Simulation summary

1. YScPt4Zn6 in Immm: r2SCAN meta-GGA density of states within about 0.4 eV of the Fermi energy 0.461 states/eV per atom, maximum zone-centre vibrational frequency of the computational cell 272.3 cm⁻¹, mixing enthalpy with respect to P6/mmm ScPt2Zn3 and P6/mmm YPt2Zn3 2.933 meV atom⁻¹
2. La5TiAl2C2 in I4/mmm: HSE06 hybrid DFT density of states within about 0.4 eV of the Fermi energy 0.501 states/eV per atom, G_VRH 46.61 GPa, modulus of elasticity (Hill average) 113.9 GPa, maximum zone-centre vibrational frequency of the computational cell 551.2 cm⁻¹, isotropic Poisson ratio (VRH) 0.222, v_L (polycrystal) 4.953 km s⁻¹
3. La3SnO in Pm-3m: r2SCAN meta-GGA density of states within about 0.4 eV of the Fermi energy 0.902 states/eV per atom
4. Co2PtNiAlSi in I212121, -1.5% biaxial strain in the (100) plane, other dimensions held: LAK density of states within about 0.4 eV of the Fermi energy 0.731 states/eV per atom
5. MnNi3 in R-3m: HSE06 hybrid DFT density of states within about 0.4 eV of the Fermi energy 0.364 states/eV per atom, spin polarization P close to the Fermi level -42.80 %, largest atomic spin magnetic moment 3.947 μB; vs measured: MnNi3 (phase not stated): ordered moment 3.2 μB (for Mn, ordered alloy, approximate, neutron diffraction and magnetization)
6. ScRhCoCd in Imm2: GGA-PBEsol density of states within about 0.4 eV of the Fermi energy 1.099 states/eV per atom, maximum zone-centre vibrational frequency of the computational cell 227.1 cm⁻¹, largest atomic spin magnetic moment 0.359 μB
7. HfV3S3Se5 in Pm, at the lattice parameters of HfPt3S3Se5: rVV10 density of states within about 0.4 eV of the Fermi energy 0.698 states/eV per atom, spin polarization P close to the Fermi level 73.96 %, largest atomic spin magnetic moment 1.315 μB
8. Y2RuNi in P4/mmm: r2SCAN meta-GGA density of states within about 0.4 eV of the Fermi energy 0.446 states/eV per atom
9. Hf3Zr2TiSn2 in Fmmm: r2SCAN meta-GGA density of states within about 0.4 eV of the Fermi energy 1.058 states/eV per atom, maximum zone-centre vibrational frequency of the computational cell 192.4 cm⁻¹, mixing enthalpy with respect to I4/mmm Zr5TiSn2 and I4/mmm Hf5TiSn2 0.840 meV atom⁻¹
10. Ba2Ag6SnPb in Amm2: optB86b-vdW density of states within about 0.4 eV of the Fermi energy 0.462 states/eV per atom
11. Sr4Ir4CdInSi2 in I4mm: OFR2 density of states within about 0.4 eV of the Fermi energy 0.403 states/eV per atom, mixing enthalpy with respect to P4mm Sr2Ir2InSi and P4mm Sr2Ir2CdSi 0.031 meV atom⁻¹
12. Sc2FeCuCo4C2 in I4/mmm: rev-vdW-DF2 density of states within about 0.4 eV of the Fermi energy 0.643 states/eV per atom
13. Ti6Nb4CoPd in I4/mmm: DFT-LDA density of states within about 0.4 eV of the Fermi energy 1.221 states/eV per atom
14. Hf2Ti2BiSb in I4mm: GGA-PBEsol density of states within about 0.4 eV of the Fermi energy 0.704 states/eV per atom
15. Pd3Hf in Pm-3m: DFT-LDA (remark: doubtful: the average over energy may be far from the value at the Fermi level itself, and can even change the other way) density of states within about 0.4 eV of the Fermi energy 0.490 states/eV per atom
16. MgPtIn in F-43m: MGGAC density of states within about 0.4 eV of the Fermi energy 0.420 states/eV per atom
17. Si5GeP8 in R-3m: r2SCAN+rVV10 density of states within about 0.4 eV of the Fermi energy 0.333 states/eV per atom, mixing enthalpy with respect to Fd-3m Ge3P4 and Fd-3m Si3P4 14.67 meV atom⁻¹
18. MoWTi2Si2Ge6 in C2: rev-vdW-DF2 density of states within about 0.4 eV of the Fermi energy 0.461 states/eV per atom
19. AuAgIn4 in P4/mmm: r2SCAN meta-GGA density of states within about 0.4 eV of the Fermi energy 0.322 states/eV per atom
20. CaAgSn in C2: BLYP density of states within about 0.4 eV of the Fermi energy 0.335 states/eV per atom
21. Zr4AuGa in I422: GGA-PBEsol density of states within about 0.4 eV of the Fermi energy 1.137 states/eV per atom, maximum zone-centre vibrational frequency of the computational cell 239.2 cm⁻¹
22. α-Ti in P63/mmc: MS-B86bl density of states within about 0.4 eV of the Fermi energy 1.206 states/eV per atom, isotropically averaged Drude plasma energy 3.852 eV, ab-plane unscreened plasma frequency 3.749 eV, Drude plasma frequency for light polarized along c 4.050 eV, product of resistivity and electron mean free path, averaged over directions 12.00 10⁻¹⁶ Ω m², ρλ perpendicular to the c-axis 13.28 10⁻¹⁶ Ω m²; vs measured: plasma energy 2.52 eV (Drude fit by eye to infrared optical constants)
23. Y2FeZnC in P4/mmm: WC density of states within about 0.4 eV of the Fermi energy 0.487 states/eV per atom
24. AlIn3NPAs2 in Amm2: TM density of states within about 0.4 eV of the Fermi energy 0.158 states/eV per atom
25. Zr8TaW in P-1: DFT-LDA density of states within about 0.4 eV of the Fermi energy 1.385 states/eV per atom
26. Ca2FeN2 in C2/m: vdW-DF (remark: not the ground state) density of states within about 0.4 eV of the Fermi energy 0.337 states/eV per atom, spin polarization P close to the Fermi level 0.12 %, largest atomic spin magnetic moment 1.611 μB
27. TiTe in Pnma: GGA-PBEsol density of states within about 0.4 eV of the Fermi energy 0.736 states/eV per atom, maximum zone-centre vibrational frequency of the computational cell 258.6 cm⁻¹
28. Ba2AuAgAs2 in Amm2: HSEsol density of states within about 0.4 eV of the Fermi energy 0.030 states/eV per atom
29. Zr4C3O in Pm-3m: HISS+SOC density of states within about 0.4 eV of the Fermi energy 0.196 states/eV per atom, maximum zone-centre vibrational frequency of the computational cell 572.5 cm⁻¹
30. Y4Ti4Sn3Ge in I4mm: r2SCAN meta-GGA density of states within about 0.4 eV of the Fermi energy 0.592 states/eV per atom, spin polarization P close to the Fermi level -7.65 %, largest atomic spin magnetic moment 0.874 μB
31. PdIr7Si4 in I-42m: r2SCAN meta-GGA density of states within about 0.4 eV of the Fermi energy 0.626 states/eV per atom, G_VRH 72.96 GPa, modulus of elasticity (Hill average) 200.2 GPa, elastic tensor component C11 466.1 GPa, elastic tensor component C12 157.7 GPa, elastic tensor component C13 157.5 GPa
32. PtGe2 in Fm-3m: optB88-vdW (remark: doubtful) density of states within about 0.4 eV of the Fermi energy 0.440 states/eV per atom